- orthorhombic Ho2SeS2 in Immm, no. 71: HSE06 hybrid DFT (remark: 4f levels left out) theoretical band gap 2.59 eV
- 15R-ZnS: r2SCAN meta-GGA theoretical band gap 2.73 eV [measured: ZnS (β (cubic)): band gap = 3.6 eV (direct)]
- triclinic SnSiF6 in P1, no. 1: HSE06 hybrid DFT theoretical band gap 6.33 eV
- orthorhombic Li(NH3)Cl in Cmc21, no. 36: HSE06 hybrid DFT theoretical band gap 6.44 eV
- monoclinic Na3AcI6 in C2, no. 5: HSE06 hybrid DFT theoretical band gap 4.63 eV
- orthorhombic InBF4 in Pnma, no. 62: HSE06 hybrid DFT theoretical band gap 5.36 eV
- AlAsO4 in Cmmm: an optimally tuned hybrid with spin-orbit coupling theoretical band gap 4.55 eV
- Ba2HfWO7 in Ama2: r2SCAN+rVV10 theoretical band gap 3.50 eV
- MoFeP2 in P63/mmc, no spin: r2SCAN meta-GGA theoretical band gap 0.00 eV
- CuScS2 in Pnma: r2SCAN+rVV10 theoretical band gap 1.37 eV [measured: CuScS2 (P3m1): band gap = 1.8 eV (optical absorption)]
- cubic KBH4 in F-43m, no. 216: HSE06 hybrid DFT theoretical band gap 7.48 eV
- monoclinic In2O2(C4O4) in C2/m, no. 12: HSE06 hybrid DFT theoretical band gap 3.15 eV
- melilite-type Na2LiBe2F7: HSE06 hybrid DFT theoretical band gap 9.44 eV
- trigonal CsCu3S2 in P-3m1, no. 164: r2SCAN+rVV10 theoretical band gap 1.64 eV
- orthorhombic Sr2CuO3 in Immm, no. 71: vdW-DF-cx theoretical band gap 0.20 eV [measured: band gap = 1.5 eV (single-chain cuprate)]
- cubic Ag3PO4: HSE06 hybrid DFT theoretical band gap 1.78 eV
- anti-Ruddlesden–Popper Ba4As2O: G0W0 with spin-orbit coupling theoretical band gap 1.54 eV
- Cs2ZrTeI4 in P4mm: r2SCAN meta-GGA theoretical band gap 1.80 eV
- monoclinic YBi2Se4Cl in C2/m, no. 12: r2SCAN+rVV10 theoretical band gap 1.43 eV
- RbCaBi in Pnma: HSE06 hybrid DFT theoretical band gap 1.32 eV
- rhombohedral Ba3Co(CN)3 in R-3c, no. 167: r2SCAN meta-GGA theoretical band gap 0.00 eV
- Li2GePo3 in Cmc21: HSE06 hybrid DFT theoretical band gap 1.06 eV
- BiTaOF6 in Pnma: HSE06 hybrid DFT theoretical band gap 5.98 eV
- Na2HgO2 in I4/mmm: HSE06 hybrid DFT theoretical band gap 2.94 eV
- rhombohedral Pb2SbTe in R-3m, no. 166: r2SCAN meta-GGA theoretical band gap 0.00 eV
- Ag2Nb4O11 in Cc: GW (G0W0@r2SCAN) theoretical band gap 3.77 eV [measured: Ag2Nb4O11 (R3c): band gap = 3.1 eV]
- CuZn2GaS4 in I-4: HSE06 hybrid DFT theoretical band gap 2.46 eV
- PtGeO4 in P2/m: HSE06 hybrid DFT theoretical band gap 1.41 eV
- Y3Rh in Pnma: r2SCAN meta-GGA theoretical band gap 0.00 eV [measured: band gap = 0 eV (a metal, no gap)]
- Ba2ZnTeO6 in R-3m: GW (G0W0@r2SCAN) theoretical band gap 4.40 eV [measured: band gap = 3.52 eV (12-layer polytype, powder, UV-visible absorption)]
- tetragonal BaHgSiTe4 in I-4, no. 82: DD-RSH-CAM with spin-orbit coupling theoretical band gap 1.04 eV
- tetragonal CaBeGe in P4/nmm, no. 129: r2SCAN meta-GGA theoretical band gap 0.00 eV